CoPt3 (Pm-3m) by r²SCAN → surface energy of the lowest termination of the easiest face 1.46 J/m², work function of the lowest termination of the easiest face 5.61 eV
Bi2TeO6 (Cmce, No. 64), (131) slab by r2SCAN+rVV10 (remark: about 1.7 eV less on a face of like energy; the crystal distorts in a learned potential) → semilocal electron affinity 4.90 eV, semilocal ionisation energy 6.97 eV
Sc2TiN3 (I4/mmm) by r²SCAN → net moment 0.00 μB per atom
stannite-type Cu2HgGeTe4 by HISS → calculated band gap by HISS 0.60 eV, calculated excess of the least direct gap over the band gap by HISS 0.09 eV
YAl3N4 (Cm, No. 8), Cu dopant on an Al site (Cu_Al) by r2SCAN, against HSE06's band edges → defect's donor level, below the conduction-band bottom 2.95 eV, defect's acceptor level, above the valence-band top 1.11 eV, defect's deepest level, from the nearer band edge 1.40 eV
MgB7 (Imma, No. 74), Mo dopant on a B site (Mo_B) by the study of a defect (r2SCAN, against HSE06's band edges) → defect's formation energy in mid-gap, under the growth that favours it 5.80 eV
Al7ZrTi8N16 (P-1, No. 2), (10-3) slab by r²SCAN → work function 2.61 eV
RbYO2 (R-3m) by an estimate of Ce³⁺'s light (PBEsol ΔSCF and a learned potential's force constants) → estimated Stokes shift of Ce³⁺ 0.27 eV, estimated width of each of Ce³⁺'s two emission bands at 300 K 223 meV
Li6AuIn (R-3m) by r2SCAN+rVV10 → bulk modulus 30 GPa
CaNi2Ge3 (I4/mmm) by r²SCAN → net moment 0.00 μB per atom
YSiTe3 (P-31m), (0001) surface by r2SCAN+rVV10 → ionization potential 5.93 eV
PrOBr (P4/nmm, No. 129) by HSE06 (remark: 4f levels left out) → calculated band gap 5.52 eV
WRu3 (P-6m2) by r2SCAN+rVV10 → energy of formation 0.08 eV per atom
YTiSi (P4/nmm, No. 129) by r2SCAN+rVV10 → net moment 0.07 μB per atom
Ni7O8 (Fm-3m, No. 225), element: Li by derived from the filling of voids (a learned potential's choice of filling) → capacity on filling it with Li 49 mAh/g
rutile NbO2 by r²SCAN → net moment 0.00 μB per atom
Nb5Re (Cmmm, No. 65) by r²SCAN → bulk modulus 203 GPa
TiSn2O6 (P42/mnm) by r²SCAN → density 6.10 g/cm³, energy above competing phases 33 meV/atom, cohesive energy 5.46 eV/atom
Er3HfN4 (Cmmm, No. 65) by r²SCAN → density 11.57 g/cm³, energy above competing phases 4 meV/atom, states at Fermi level 0.13 per eV per atom
Sr2NiH5 (I4mm, No. 107) by r2SCAN+rVV10 → energy of formation -0.55 eV per atom
BiScTe3 (Pnma, No. 62) by HSE06 → calculated least direct gap 1.29 eV, calculated band gap with spin-orbit coupling 0.66 eV
CeNiPb (Pnma, No. 62) by r²SCAN → shear modulus 27 GPa, Young's modulus 71 GPa
Hf2GaC (P63/mmc, No. 194) by PBEsol → bulk modulus 150 GPa
Zr3Rh5 (Cmcm, No. 63) by r²SCAN → net moment 0.00 μB per atom